NiPtGeSi (Pmm2, orthorhombic); DFT (r2SCAN); ΔH_f: -0.31 eV/atom
InPbCsCl6 (P312, trigonal), uniaxial [11-20] strain of -2.4%, laterally clamped; MS1; ΔE vs. the undeformed cell: 2.129 meV per atom; uniaxial stress (tension positive): -0.581 GPa
LaRhP (P-6m2); rev-vdW-DF2; volume: 20.5 Å³/atom
Sc4AlGaN2 (P-6m2); DFT (PBEsol); ΔH_f: -1.26 eV/atom
GaPdBa (P4/nmm, tetragonal); DFT (r2SCAN); volume: 28.3 Å³/atom
Mo3W (Fm-3m); hybrid DFT (HSE06); min. optical phonon freq. at Γ (imag. as negative): 172.5 cm^-1
Zn3AgKS2O2 (Cm, monoclinic); DFT (r2SCAN); electron band mass: 0.24 m0
Ga2AlMo3Sb3 (Fmm2, orthorhombic), -2.4% (100) biaxial strain; optB86b-vdW; mean density of states in a window of roughly ±0.2 eV centred on E_F: 0.129 states/eV per atom
GaIrTaLi (F-43m, cubic); DFT (PBEsol); ΔH_f: -0.59 eV/atom
copper indium ditelluride (R3m, rhombohedral); DFT (PBEsol); min. optical phonon freq. at Γ (imag. as negative): 30.85 cm^-1; κ_l,avg (300 K): 6.133 W/m-K; κ_L (⊥ c, 300 K): 6.855 W/m-K; lattice thermal conductivity κ_L along c at 300 K: 4.689 W/m-K; mean κ_lat of the monoisotopic crystal at T = 300 K: 6.194 W/m-K [experimental value: CuInTe2 (I-42d): thermal conductivity = 5.64 W/(m K) (polycrystal, 295 K, less the electrons' part, laser flash); CuInTe2 (chalcopyrite, I-42d): thermal conductivity = 4.9 W/(m K) (300 K)]
In2PBi (I-42d, tetragonal); hybrid DFT (HSE06); volume: 31.3 Å³/atom
ordered Zn0.5Cd0.25Hg0.25S0.75Se0.25 (Amm2, orthorhombic), +1.5% (100) biaxial strain; hybrid DFT (HSE06); a: 3.969 Å; b lattice parameter: 8.204 Å; c lattice constant: 11.74 Å; calculated density: 5.376 g/cm³; mean distance to the closest neighbouring atom: 2.444 Å; d_min(Hg–first shell): 2.585 Å
GaAgHf (P-6m2, hexagonal); PET-OMat-S (machine-learned potential); bulk modulus K: 116 GPa
HgZn3SeTe3 (R3m), on the lattice of HgZn3STe3; DFT (PBEsol); min. optical phonon freq. at Γ (imag. as negative): 19.10 cm^-1
K3Ag3As2 (R-3m); r²SCAN+D3(BJ); min. optical phonon freq. at Γ (imag. as negative): 64.99 cm^-1; mean high-frequency relative permittivity: 7.494; long-wavelength index of refraction (isotropic average): 2.737
GaAlZnSe3Te (P1, triclinic); WC (remark: doubtful: it includes the strain energy of another functional's geometry); ΔH_f: -0.60 eV/atom
aluminum orthovanadate (Fd-3m, cubic); evGW@r²SCAN; calculated direct band gap: 6.374 eV
Cs2SeCl4Br2 (I4/mmm, tetragonal), +1.5% (001) biaxial strain; DFT (PBEsol); calculated E_gap: 2.16 eV
AgScMg4 (P4/mmm, tetragonal); DFT (PBEsol) (remark: without LO-TO splitting); maximum zone-center phonon frequency (no LO-TO splitting): 249 cm^-1
Al3BP4 (Amm2, orthorhombic); DFT (PBEsol) (remark: without LO-TO splitting); maximum zone-center phonon frequency (no LO-TO splitting): 598 cm^-1
Cd2Mg2Ca (I4/mmm, tetragonal); hybrid DFT (HSE06); mean density of states in a window of roughly ±0.2 eV centred on E_F: 0.498 states/eV per atom
Heusler SnFe2Ti (Fm-3m, cubic), [001]–[110] shear strain: +3.6%; hybrid DFT (HSE06); calculated direct band gap: 1.479 eV; ΔE vs. the undeformed cell: 8.149 meV per atom; shear stress component: 5.474 GPa
GaZnPdRu (Pmmm, orthorhombic); DFT (PBEsol); bulk modulus K: 197 GPa
Li3Au (Pm-3m, cubic); DFT (r2SCAN) (remark: without LO-TO splitting); maximum zone-center phonon frequency (no LO-TO splitting): 418 cm^-1